Calculated properties

rhombohedral perovskite cesium germanium iodide
functional: vdW-DF3-opt2
calculated least direct gap: 0.74 eV
expt.: band gap = 1.6 eV

K4Ge(P2S6)2 (C2/c), geometry optimized at the r²SCAN+rVV10 level
functional: PBEsol-1/2
calculated least direct gap: 2.48 eV

Sr2YTaO6 (P21/c)
functional: PBE0
calculated least direct gap: 6.32 eV
expt.: optical gap = 4.7 eV (at room temperature, from the onset of optical absorption)

spinel nickel chromite (Fd-3m)
functional: B3LYP
calculated least direct gap: 3.47 eV
expt.: optical gap = 1.8 eV (spinel, ceramic, 298 K, UV-Vis absorption)

Na2CdGe2S6 (Cc), single point on the r2SCAN geometry
functional: QSGW with the vertex
calculated least direct gap: 4.35 eV

BST50 (BaSrTi2O6) (Fm-3m), single point on the r2SCAN geometry
functional: an optimally tuned hybrid with spin-orbit coupling
calculated least direct gap: 3.45 eV
expt.: BaSrTi2O6 (alloy, Pm-3m): smallest direct gap = 3.96 eV (film, optical transmittance)

ilmenite-type nickel titanate
functional: r2SCANh
calculated least direct gap: 3.83 eV

Tl2TeI6 (P21/c)
functional: PBE0
calculated least direct gap: 3.12 eV
expt.: optical gap = 1.47 eV (optical)

ytterbium(II) chloride (YbCl2) (Pbca)
functional: RPBE
calculated least direct gap: 0.88 eV

sodium indate (NaInO2) (R-3m), single point on the r2SCAN geometry
functional: G0W0@HSE06
calculated least direct gap: 4.76 eV
expt.: band gap = 3.9 eV (rhombohedral delafossite, powder, diffuse reflectance spectroscopy)

wurtzite aluminum nitride
functional: GGA-PBE
calculated least direct gap: 4.04 eV
expt.: band gap = 6.19 eV (7 K)

Zn2MoO4(TeO3) (P2_1)
functional: HSE06, corrected for spin-orbit coupling
calculated least direct gap: 4.87 eV

Mn3Ta2O8 (I4_1/a)
functional: HSE06+D3
remark: D3 may have made this false
calculated least direct gap: 3.84 eV

strontium zirconate (SrZrO3) (Pnma), single point on the r2SCAN geometry
functional: B3LYP
calculated least direct gap: 5.71 eV

perovskite potassium nickel trifluoride
functional: r²SCAN
calculated least direct gap: 3.26 eV
expt.: band gap = 6.2 eV (cubic perovskite, approximate value)

CsInTe2 (C2/c)
functional: HSE06, corrected for spin-orbit coupling
calculated least direct gap: 1.96 eV

Li2WO3(TeO3) (P2_1/c)
functional: r2SCANh
calculated least direct gap: 4.84 eV

ferroelectric lithium tantalate (R3c), single point on the r2SCAN geometry
functional: B3LYP
calculated least direct gap: 5.75 eV
expt.: smallest direct gap = 4.9 eV (298 K)

Bi2Hg3S2Cl8 (C2/m), geometry optimized at the r²SCAN+rVV10 level
functional: HISS
calculated least direct gap: 4.57 eV
expt.: band gap = 3.26 eV (optical measurement)

α-CsCl (Pm-3m)
functional: HSE06+D3
calculated least direct gap: 6.64 eV
expt.: band gap = 8.1 eV

Pb2Nb2O3(SeO3)4 (C2/c)
functional: r2SCANh
calculated least direct gap: 3.81 eV

Zn2SiO4 (R-3)
functional: r2SCANh
calculated least direct gap: 4.48 eV
expt.: band gap = 5.4 eV (willemite)

AuTeI (P21/c)
functional: LAK
calculated least direct gap: 1.12 eV
expt.: optical gap = 0.9 eV (approximate value, spectral reflectance)

kamiokite (Fe2Mo3O8), structure optimized with r2SCAN+U
functional: r2SCAN0
calculated least direct gap: 2.91 eV
expt.: band gap = 1.08 eV (300 K, ellipsometry)